Computed values

Rh5CrV2 (space group Imm2) by PET-OMat-S (machine-learned potential) -> aggregate shear-wave velocity VS 3.135 km/s, Debye temperature from elastic constants 436.5 K
RhPbRbF6 (space group F-43m) by OFR2 -> electron effective mass m* 0.80 m0
Sn2PdSc (space group P4/nmm) by optPBE-vdW -> calculated band-gap energy 0.00 eV
TaLiF6 (space group P42/mcm) by hybrid DFT (HSE06) -> bulk modulus B 30 GPa
CdHgSTe (space group R3m) by Stillinger-Weber (force field) -> C44 19.69 GPa, Poisson's ratio νH in the Hill approximation 0.322, polycrystalline longitudinal sound velocity 3.417 km/s, aggregate shear-wave velocity VS 1.752 km/s, Debye temperature from elastic constants 190.0 K
Co4HfGe6 (space group I-42m), +1% axial strain in the [110] direction by DFT (PBEsol) -> average DOS within approximately ±0.4 eV of the Fermi level 0.526 states/eV per atom, strain energy per atom 0.377 meV/atom, stress along the uniaxial loading direction (positive for tension) 0.958 GPa
double perovskite WCoCa2O6, ferromagnetic by DFT (r2SCAN) -> lattice constant a 5.402 Å, lattice constant b 5.581 Å, lattice constant c 9.388 Å, density 5.983 g/cm³, average distance from each atom to its closest neighbor 2.023 Å, lattice angle β of the conventional cell 124.8 °; vs experimental value: WCoCa2O6 (P21/c): a = 5.425 Å (powder diffraction, on the paper's own axes)
RuCs4O4 (space group C2/m) by hybrid DFT (HSE06) -> maximum spin magnetic moment on a single atom 1.379 μB
NbSi2O6 (space group P-31m) by SCAN+rVV10 -> calculated band-gap energy 0.00 eV
Sn2Pb5Se2Te5 (space group R3m) by hybrid DFT (HSE06) -> calculated band-gap energy 0.74 eV
C5H4N2O2 (space group P21/m) by HSE12s -> electron effective mass m* 2.60 m0
Cd3NiTi8 (space group P4/mmm) by HISS -> calculated band-gap energy 0.00 eV
Sr3BaSeTe3 (space group Amm2), (010) plane strained biaxially by +2%, remaining dimensions unchanged by DFT (r2SCAN) -> hole effective mass mh* harmonically averaged over directions 0.456 m0, strain energy per atom 8.107 meV/atom, average of the two in-plane principal stresses (tension taken as positive) 1.675 GPa
CdAg4La5 (space group P4/mmm) by vdW-DF-cx -> calculated band-gap energy 0.00 eV
B-Ta2O5 (space group C2/c) by WC -> calculated lowest direct band-gap energy E_dir 3.243 eV; vs experimental value: Ta2O5 (Amm2): band gap = 4.0 eV (powder, diffuse reflectance)
TaTl2KSe4 (space group I-42m) by DFT (r2SCAN) -> bulk modulus B 20 GPa
Pt3Al4 (space group R-3m), on the lattice of Rh3Al4 by hybrid DFT (HSE06) -> average DOS within approximately ±0.2 eV of the Fermi level 0.234 states/eV per atom
HfW2O8 (space group P-3m1), +2% biaxial strain in the (0001) plane, other dimensions held by HSE06+D3(BJ) -> calculated band-gap energy 5.08 eV
WTiK2N4 (space group I-4) by DFT (r2SCAN) -> electron effective mass m* 0.75 m0
Ag3ClI2 (space group Imm2) by hybrid DFT (HSE06) -> V/N 33.1 Å³ per atom
SnGeSi2O8 (space group Pm) by DFT (r2SCAN) -> average of the 6 shortest interatomic distances from the Sn site 2.020 Å
MgSnPbSe3 (space group I4mm) by DFT (PBEsol) -> V/N 25.6 Å³ per atom
WCrZr2N4 (space group C2/m) by DFT (LDA) -> average DOS within approximately ±0.2 eV of the Fermi level 0.308 states/eV per atom, degree of spin polarisation around EF 14.70 %, maximum spin magnetic moment on a single atom 2.356 μB
CoCr5 (space group Cmmm) by DFT (PBEsol) (remark: not the ground state) -> calculated band-gap energy 0.00 eV
Hg3SnPb2As3Sb3 (space group Cm) by DFT (PBEsol) -> calculated band-gap energy 0.00 eV
Cu2Rh (space group Cmcm) by DFT (PBEsol) -> V/N 12.2 Å³ per atom
Cd2GeO4 (space group I4/mmm) by DFT (LDA) (remark: doubtful: it includes the strain energy of another functional's geometry) -> E_f -1.43 eV/atom
Ir6CrTa (space group P4/mmm) by DFT (PBEsol) -> density 20.38 g/cm³, average distance from each atom to its closest neighbor 2.679 Å, lattice constant a 5.434 Å, lattice constant c 3.826 Å, average of the 12 shortest interatomic distances from the Ta site 2.734 Å
GaRbTe2 (space group Ama2) by hybrid DFT (HSE06) -> electron effective mass m* 0.71 m0
Ti2CuSb3 (space group P-4m2) by DFT (r2SCAN) -> lattice constant a 3.792 Å, lattice constant c 8.257 Å, density 7.335 g/cm³, average distance from each atom to its closest neighbor 2.782 Å, minimum distance from Sb to its nearest neighbors 2.682 Å, maximum first-shell bond length around antimony 2.994 Å; vs experimental value: a = 3.924, c = 8.645 Å (diffraction)
Ge2Ga2Se5 (space group P-3m1) by TM -> average DOS within approximately ±0.2 eV of the Fermi level 0.171 states/eV per atom
TaMo3Se8 (space group P-3m1) by MS-B86bl (remark: doubtful: it includes the strain energy of another functional's geometry) -> E_f -0.42 eV/atom